Computed values

| Crystal | Space group | Case | Method | Cell volume per atom [Å³ per atom] | measured |
|---|---|---|---|---|---|
| tetragonal PbTiO<sub>3</sub> | #99 | - | PET-MAD-S 1.6 (machine-learned potential) | 13.1 | volume = 12.67 Å³/atom (158 K, diffraction) |
| rhombohedral Nb<sub>2</sub>CB | #166 | - | r2SCAN | 11.7 | - |
| 2H-CuGaO<sub>2</sub> | - | - | PBE+D4 | 11.2 | CuGaO2 (R-3m): volume = 11.32 Å³/atom (diffraction) |
| K2NiF4-type Sr<sub>2</sub>SnO<sub>4</sub> | #139 | - | PBE | 15.7 | - |
| orthorhombic Y<sub>3</sub>NbO<sub>7</sub> | #65 | at 5 GPa | PET-MAD-S 1.6 (machine-learned potential) | 13.0 | - |
| hexagonal CrVSe<sub>2</sub>Te<sub>2</sub> | #187 | - | rev-vdW-DF2 | 21.7 | - |
| rhombohedral AuSbTe<sub>2</sub> | #160 | -1% biaxial strain in the (0001) plane | PBE | 27.7 | - |
| SnGe9 | Imm2 | - | RPBE | 25.8 | - |
| Pd | Fm-3m | - | PBEsol | 14.5 | volume = 14.75 Å³/atom (diffraction) |
| ReO3-type WO<sub>3</sub> | - | -2% biaxial strain in the (001) plane | PET-OMAD-S (machine-learned potential) | 13.3 | unstrained WO3 (P21/c): volume = 13.24 Å³/atom (diffraction) |
| VP2O7 | P21/c | -2.4% biaxial strain in the (001) plane | PBEsol | 12.6 | unstrained VP2O7 (P21): volume = 12.38 Å³/atom (diffraction) |
| CsAgF<sub>3</sub> perovskite | #140 | - | PET-MAD-S 1.6 (machine-learned potential) | 17.4 | volume = 17.94 Å³/atom (diffraction) |
| cubic Sm<sub>2</sub>NiSe<sub>4</sub> | #227 | - | PBE | 27.5 | - |
| ZrTiV2O8 | Cm | - | MACE-MPA-0 (machine-learned potential) | 13.0 | - |
| tetragonal RbCuTe | #129 | +0.5% biaxial strain in the (001) plane | PBE | 30.4 | - |
| tetragonal BaTiO<sub>3</sub> | #87 | +1% biaxial strain in the (001) plane | PET-OMat-S (machine-learned potential) | 16.1 | unstrained BaTiO3 (R3m): volume = 12.84 Å³/atom (diffraction) |
| orthorhombic RbLiCrO<sub>3</sub> | #63 | - | PBE+U | 13.3 | - |
| orthorhombic AuAgSe | #47 | at 15 GPa | WC | 20.4 | - |
| rutile GeO<sub>2</sub> | - | at 10 GPa | LDA | 8.9 | GeO2 (P42/mnm) at ambient pressure: volume = 9.20 Å³/atom (diffraction) |
| tetragonal TaTe<sub>4</sub> | #124 | - | PBE | 30.6 | TaTe4 (P4cc): volume = 28.89 Å³/atom (diffraction) |
| hexagonal MoReP<sub>2</sub>Cl<sub>2</sub> | #187 | at 4 GPa | PBE+D3(BJ) | 15.6 | - |
| hexagonal HfS | #186 | - | PET-MAD-S 1.6 (machine-learned potential) | 20.3 | - |
| tetragonal TiWO<sub>5</sub> | #107 | at 3 GPa | PBE | 17.3 | - |
| tetragonal Ti<sub>4</sub>NiP | #124 | +1.5% biaxial strain in the (100) plane | PBEsol | 14.5 | - |